| formula | symmetry | measured | functional | remark | result |
|---|---|---|---|---|---|
| NiTi | P21/m, #11 | volume 13.70 Å³/atom (diffraction) | MS-PBEl | - | V/N 13.6 Å³/atom |
| KSc2FeO6 | R-3, #148 | - | PBEsol+DMFT | - | computed Eg 1.57 eV |
| Ag2PdSn | P4/mmm | - | DFT-r2SCAN | - | V/N 17.7 Å³/atom |
| Ta2WVP4 | P-6m2, #187 | - | DFT-PBEsol | without LO-TO splitting | top zone-centre optical mode 437 cm^-1 |